Computed values

Within LDA, InTlSe2 (space group I4/mcm) is found to have a density of 8.011 g/cm³, a mean distance to the nearest neighbour of 2.856 Å, a lattice constant a of 7.558 Å, a lattice constant c of 6.925 Å and a mean distance from the Tl site to its 4 nearest neighbours of 2.730 Å. In experiments on InTlSe2 (I4/mcm), the density is 7.18 g/cm³ (tetragonal, single crystal, 293 K) and a = 8.075, c = 6.847 Å (diffraction). Within r2SCAN, cubic strontium zirconate (space group Pm-3m) is found to have a mean electron mass of 0.51 electron masses.